- chalcopyrite AlCuS2, [100] axis strained uniaxially by +2%: revPBE+D3(BJ) theoretical band gap 1.55 eV; vs measured: unstrained AlCuS2 (chalcopyrite, I-42d): band gap = 3.49 eV
- ordered PbS0.6Te0.4 (#166): vdW-DF-cx theoretical band gap 0.52 eV
- Mo3SnS4Se4 (Pmm2), -2.25% biaxial strain in the (010) plane, other dimensions held: PBE+D3(BJ) theoretical band gap 0.00 eV
- ordered GaP0.2Sb0.8 (#44): PBEsol+D3 (remark: doubtful: so small a gap may close between the k-points) theoretical band gap 0.03 eV
- ordered W0.5Mo0.5Se2 (#187), (0001) in-plane biaxial strain of +2%, no out-of-plane cell relaxation: GW (G0W0 from PBE) (remark: doubtful: the step to a band edge, which was taken from another method's bands, may not hold here) theoretical band gap 0.97 eV; vs measured: W0.5Mo0.5Se2 (monolayer, P63/mmc): optical gap = 1.63 eV (monolayer, 12 K, photoluminescence)
- SiSe2 (#72): HSE06@PBE theoretical band gap 2.39 eV; vs measured: SiSe2 (phase not stated): band gap = 2.4 eV
- Pb3S2Se (I4/mmm): PBE theoretical band gap 0.44 eV
- ferroelectric orthorhombic ZrO2, [001] axis strained uniaxially by +2.25%: GLLB-SC theoretical band gap 6.86 eV; vs measured: unstrained ZrO2 (phase not stated): band gap = 5.8 eV
- AlHgEu2 (#225): r2SCAN theoretical band gap 0.00 eV
- PtZrS4, 2D slab, -0.8% uniaxial strain along the shortest lattice vector: PBEsol theoretical band gap 0.79 eV
- BiCu (#194), [1-100] axis strained uniaxially by +3.6%: PBEsol theoretical band gap 0.00 eV; vs measured: unstrained BiCu (NiAs type, P63/mmc): band gap = 0 eV (a metal, no gap)
- Heusler LiAg2Sn (Fm-3m): PBEsol+D3(BJ) theoretical band gap 0.00 eV